Computed values

Crystal  Symmetry  Case  Functional  Remark  Result  observed
eulytite (Bi<sub>4</sub>Si<sub>3</sub>O<sub>12</sub>)  -  Hg substituting for Bi, 1 out of 8  HSE06  -  calculated maximum bandgap in the neighbourhood of the Fermi energy 3.673 eV; calculated energy of the lowest unoccupied state relative to the highest occupied state 0.000 eV; net spin magnetization integrated over the cell 1 μB; maximum local spin moment 0.082 μB  undoped Bi4Si3O12 (I-43d): optical gap 4.35 eV (single crystal, transmission cut-off wavelength)
YAlN<sub>2</sub>  P-4m2  neutral Y on the Al site, 32-atom simulation cell, with respect to the elemental phases  r2SCAN  -  formation energy E<sub>f</sub> -0.79 eV  -
Ca3CrN3  Cmcm  (001) surface, 10.0 Å film  PBEsol  -  work function Φ 2.91 eV  -
Zr<sub>2</sub>Co<sub>2</sub>Al  Immm  (100)-oriented surface, 6.0 Å thick  HSE12s  -  work function Φ 4.29 eV  -
CaMo<sub>2</sub>O<sub>4</sub>  Imma  Cr substituting for Mo, 1 out of 8  HSE06  -  calculated maximum bandgap in the neighbourhood of the Fermi energy 2.211 eV; calculated energy of the lowest unoccupied state relative to the highest occupied state 2.211 eV; net spin magnetization integrated over the cell 0.000 μB; maximum local spin moment 2.588 μB  -
Hf<sub>2</sub>RuRh  P4/mmm  (110)-oriented surface, 4.5 Å thick  BLYP  -  DOS within ~0.2 eV of E<sub>F</sub> 0.688 states/eV per atom  -
SrCa<sub>2</sub>LaIr  P4/mmm  neutral Ca on the Sr site, supercell of 30 atoms  HSE06  -  DOS within ~0.4 eV of E<sub>F</sub> 0.600 states/eV per atom  -
Th<sub>2</sub>Al<sub>2</sub>C<sub>3</sub>  Pnnm  Ba substituting for Th, 1 out of 8  r2SCAN  -  DOS within ~0.4 eV of E<sub>F</sub> 0.275 states/eV per atom  -
Hf<sub>2</sub>Ti<sub>2</sub>S<sub>5</sub>Se<sub>3</sub>  P3m1  vanadium substituting for Hf (site 1 of 2), 1 out of 8  r²SCAN+D3(BJ)-ATM  doubtful: the moment doesn't fit the electron count, so bands are partly filled on this k-mesh  net spin magnetization integrated over the cell 1.185 μB; maximum local spin moment 1.414 μB  -
In<sub>4</sub>Ga<sub>2</sub>As<sub>3</sub>Sb<sub>3</sub>  P1  neutral vacancy on the In sublattice (site 3 of 4), 36-atom simulation cell, with respect to the elemental phases  PET-MAD-S 1.6 (machine-learned potential)  -  formation energy E<sub>f</sub> 3.10 eV  -
Ag<sub>3</sub>Zn<sub>2</sub>Al<sub>6</sub>  R-3m  Sn substituting for Zn, 1 out of 8  PBEsol  -  DOS within ~0.4 eV of E<sub>F</sub> 0.336 states/eV per atom  -
Ti<sub>3</sub>Ir<sub>2</sub>Sn<sub>3</sub>  P-62m  Zr substituting for Ti, 1 out of 9  PBEsol  -  DOS within ~0.4 eV of E<sub>F</sub> 0.714 states/eV per atom  -
HfAuIn  P-6m2  Ni substituting for Au, 1 out of 12  HSE06  doubtful: the cells may differ in a second way, such as a distortion that only some of them made, so their differences needn't come from the stated change  DOS within ~0.4 eV of E<sub>F</sub> 0.394 states/eV per atom  -
Mg<sub>3</sub>Rh<sub>3</sub>In  R-3m  Ir substituting for Rh, 1 out of 12  r2SCAN  -  DOS within ~0.4 eV of E<sub>F</sub> 0.285 states/eV per atom  -
wolframite-type NiMoO4  P2/c  Ta substituting for Mo, 1 in 4  PBEsol  doubtful  net spin magnetization integrated over the cell 6.999 μB  -
MnCoGe  P6<sub>3</sub>/mmc  vanadium substituting for Mn, V doping level: 25%  WC  doubtful  DOS within ~0.4 eV of E<sub>F</sub> 0.867 states/eV per atom; spin polarization around the Fermi energy -14.61 %; net spin magnetization integrated over the cell 7.815 μB; maximum local spin moment 2.585 μB  -
V<sub>4</sub>AgGaC<sub>2</sub>  P-6m2  (11-20)-oriented surface, 4.3 Å thick  PBEsol  -  DOS within ~0.2 eV of E<sub>F</sub> 0.599 states/eV per atom  -
Rb<sub>2</sub>LiRhBr<sub>6</sub>  P-3m1  -  HISS  -  calculated minimum vertical band gap 3.799 eV  -
SrLaAuSTe<sub>2</sub>  Cmcm  neutral vacancy on the S sublattice, supercell of 36 atoms  PBEsol  -  calculated maximum bandgap in the neighbourhood of the Fermi energy 0.814 eV; calculated energy of the lowest unoccupied state relative to the highest occupied state 0.814 eV  -
YAuCuIn  -  slab cut parallel to the (110) plane, about 10 Å thick, with platinum in place of the outermost gold  LDA  -  work function Φ 3.60 eV  -
VCo<sub>3</sub>  Pm-3m  -  PBEsol  -  DOS within ~0.4 eV of E<sub>F</sub> 0.998 states/eV per atom  -
Cs<sub>2</sub>Ba<sub>3</sub>Cu<sub>2</sub>Sb<sub>2</sub>S<sub>10</sub>  P-1  Ge substituting for Sb, 1 out of 4  r2SCAN  -  calculated maximum bandgap in the neighbourhood of the Fermi energy 1.395 eV; calculated energy of the lowest unoccupied state relative to the highest occupied state 0.115 eV  -
Zr2S3Te  C2/m  Sb substituting for S (site 2 of 3), 1 in 18  r²SCAN+D3(BJ)  -  a-axis length 14.23 Å; lattice parameter b 3.724 Å; cell parameter along the c axis 13.00 Å; average bond length at the dopant site (3 nearest neighbors) 2.877 Å; lattice volume change on a per-atom basis 0.441 %  -
Ti<sub>2</sub>PdN  R-3m  -  PBEsol  -  bulk modulus B<sub>0</sub> 203 GPa  -